Simulation summary

Formula, Space group, Case, Theory, Remark, Result, observed
Ca₂La₃Ir₂ (110) surface, "C2/m, no. 12", 11.2 Å film, DFT (r2SCAN), -, surface energy 0.8 J/m2, -
Sc4As3Se, Pm-3m, -, DFT-PBEsol, -, energy of formation -1.5 eV/atom, -
ZrTi3Ge2, I4mm, "(100) surface, 3.7 Å film", DFT (r2SCAN), -, work function 3.7 eV, -
Ti₂RhN, "R3̄m, no. 166", -, DFT-PBEsol, -, density of states within about 0.4 eV of the Fermi level 0.697 states/eV per atom, -
titanium sesquioxide, "Immm, no. 71", -, DFT (r2SCAN), -, density of states within about 0.4 eV of the Fermi level 0.500 states/eV per atom, -
Au6In, R-3, -, hybrid DFT (HSE06), -, density of states within about 0.4 eV of the Fermi level 0.245 states/eV per atom, -
SrMgC4, C2/m, -, PET-OMat-S (machine-learned potential), -, highest zone-centre vibration of the computed cell 1883 cm⁻¹, -
In₃Ga₃PSb₅, "Cm, no. 8", -, DFT (r2SCAN), -, energy of formation -0.2 eV/atom, -
InGa₃P₃Sb, "Pm, no. 6", "substitutional cadmium on the indium site (Cd_In), 1 in 4", mBEEF, doubtful: it includes the strain energy of another functional's geometry, substitution energy 0.7 eV, -
HfCoIn₅, "P4/mmm, no. 123", -, rev-vdW-DF2, -, density of states within about 0.4 eV of the Fermi level 0.486 states/eV per atom, -
plutonium trichloride (0001) surface, "P6₃/m, no. 176", 4.2 Å film, DFT-PBEsol, doubtful, density of states within about 0.2 eV of the Fermi level 1.906 states/eV per atom; spin polarisation near the Fermi level 100 %, -
beta-magnesium molybdate, -, "substitutional gallium on the magnesium site (Ga_Mg) (site 2 of 2), 12.5% Ga", GAM, -, calculated widest gap near the Fermi level 3.173 eV; calculated gap between filled and empty levels 0.136 eV, "MgMoO4 (C2/m): optical gap 4.97 eV (the energy at which the edge's Urbach tails converge, from 100 to 500 K, by optical absorption, on a single crystal)"